Calculated properties

- mullite-type Mn$_{2}$BiO$_{5}$: PBE+U lattice parameter a 7.692 Å, b lattice parameter 8.638 Å, c lattice constant 5.868 Å [observed: a = 7.54, b = 8.534, c = 5.766 Å (diffraction, on the paper's own axes)]
- B2 AgLa: revPBE lattice parameter a 3.868 Å [observed: a = 3.79 Å (CsCl type)]
- In$_{2}$Zn$_{2}$S$_{5}$ (R3m): PBE0 lattice parameter a 3.893 Å, c lattice constant 45.729 Å [observed: a = 3.85, c = 46.27 Å (IIIa, 300 K)]
- KZn4(BO3)3 (P2/c): B3LYP lattice parameter a 7.022 Å, b lattice parameter 5.037 Å, c lattice constant 12.826 Å, angle between the a and c axes 94.32 deg
- half-Heusler SnPdHf: BLYP lattice parameter a 6.459 Å [observed: a = 6.299 Å (diffraction)]
- Ba$_{5}$B$_{3}$O$_{9}$F (Pnma): AM05 lattice parameter a 7.660 Å, b lattice parameter 14.823 Å, c lattice constant 10.257 Å [observed: a = 7.608, b = 14.83, c = 10.287 Å (293 K, diffraction, on the paper's own axes)]
- rhombohedral B4C (R-3m): vdW-DF3-opt2 lattice parameter a 5.629 Å, c lattice constant 12.077 Å [observed: a = 5.6, c = 12.12 Å]
- In$_{2}$HgS$_{4}$ thiospinel: HSEsol lattice parameter a 10.816 Å [observed: a = 10.812 Å]
- TlAsS$_{2}$ (P2$_{1}$/c): r²SCAN+D4 lattice parameter a 6.185 Å, b lattice parameter 11.417 Å, c lattice constant 12.409 Å, angle between the a and c axes 104.12 deg
- α-V$_{2}$C: OFR2 lattice parameter a 4.504 Å, b lattice parameter 5.731 Å, c lattice constant 4.994 Å [observed: a = 4.567, b = 5.744, c = 5.026 Å (diffraction, on the paper's own axes)]
- hexagonal MnAs: vdW-DF2 lattice parameter a 3.855 Å, c lattice constant 5.706 Å [observed: a = 3.72, c = 5.7 Å (B8, approximate composition)]
- Sr$_{2}$V$_{3}$O$_{18}$Se$_{5}$ (Pnma): BLYP lattice parameter a 17.651 Å, b lattice parameter 10.916 Å, c lattice constant 9.310 Å [observed: a = 16.921, b = 10.644, c = 9.059 Å (293 K, diffraction, on the paper's own axes)]